DFT results

Formula  Space group  Case  Theory  Remark  Result  observed
Y3Sc2AlN6  P3m1  -  MACE-MPA-0 (machine-learned potential)  -  elastic constant C44 117.5 GPa  -
YCrO3  #62  biaxially strained by +1% in the (100) plane  DFT (r2SCAN)  not the ground state; doubtful: the result may have an error that comes from the set-up or the analysis  electron effective mass 1.45 m_e  -
ordered Mg0.4Cd0.2Zn0.4Se  #160  -  MACE-MPA-0 (machine-learned potential)  -  volume 26.4 Å³/atom  -
Ba3GeO5  #140  -  DFT (LDA)  without LO-TO splitting  highest zone-center phonon 750 cm-1  -
CdAs2SnS6  -  nanosheet  hybrid DFT (HSE06)  -  theoretical band gap 1.97 eV  -
orthorhombic GeS  -  -  rev-vdW-DF2  -  density 4.158 g/cm³; mean distance to the nearest neighbour 2.458 Å; lattice constant a 10.60 Å; lattice constant b 3.685 Å; lattice constant c 4.281 Å; mean distance from the S site to its 3 nearest neighbours 2.464 Å  density 4.24 g/cm³ (orthorhombic), a = 10.47, b = 3.641, c = 4.297 Å (diffraction, on the paper's own axes)
CaZnC2O6  #148  -  PET-MAD-S 1.6 (machine-learned potential)  -  volume 10.7 Å³/atom  -
Nb2W5  C2/m  -1% uniaxial strain along [100]  DFT (r2SCAN)  -  density of states within about 0.2 eV of the Fermi level 0.403 states/eV per atom; energy relative to the unstrained cell 1.586 meV/atom; uniaxial stress, positive in tension -3.177 GPa  -
WCr3O12  #6  -  rVV10  -  volume 12.2 Å³/atom  -
body-centered cubic Ag  -  -  GFN1-xTB (tight binding)  -  volume 19.1 Å³/atom  Ag (Fm-3m): volume 16.87 Å³/atom (diffraction)
D023 HfAl3  -  10 GPa  DFT (PBE)  -  density of states within about 0.2 eV of the Fermi level 0.274 states/eV per atom  -
NbWSi4  #38  biaxially strained by -1.2% in the (010) plane  DFT (PBEsol)  -  volume 13.9 Å³/atom  -